SnCsI₂Br perovskite (P4/mmm); HSE06 hybrid DFT; calculated direct gap Eg^dir 0.47 eV; calculated band gap in the presence of spin-orbit coupling 0.13 eV; vs experiment: SnCsI2Br (alloy, Pm-3m): band gap 1.37 eV (film, optical absorption onset); SnCsI2Br (phase not stated): optical gap 1.37 eV (Tauc plot)
Fe₂BiPbAgS₆ (Imm2); r2SCAN linear response, Monte Carlo; antiferromagnetic ordering temperature T_N from linear-response exchange parameters 634 K
OsLaO₄ (Cmc2₁); r2SCAN meta-GGA; average volume per atom 13.1 A^3/atom
Mn₄KAs₃ (P4/mmm); r2SCAN meta-GGA; average volume per atom 22.0 A^3/atom
Be₂ScGdSi₂ (P-6m2); PBEsol, Reuss's bound at 300 K; PBEsol-calculated K_Reuss at 300 K 94 GPa
MnNiTl₂O₆ (Fm-3m); GGA-PBE; net spin moment 0.38 Bohr magnetons per atom
NbMnO₄ (I4₁md), transition: Curie; PBE+U linear response; paramagnetic Curie temperature θp from linear-response theory 193 K; spin-wave bandwidth (linear response) 47 meV; linear-response spin-wave stiffness constant 50 meV Å²; vs experiment: NbMnO4 (rutile, P42/mnm): Curie-Weiss temperature -60 K (fit 78 to 295 K, magnetic susceptibility)
BaKSb (Pnma); an optimally tuned hybrid (PBE-based, with a spin-orbit correction); excess of the minimum direct energy gap over Eg as predicted by the optimally tuned hybrid 0.00 eV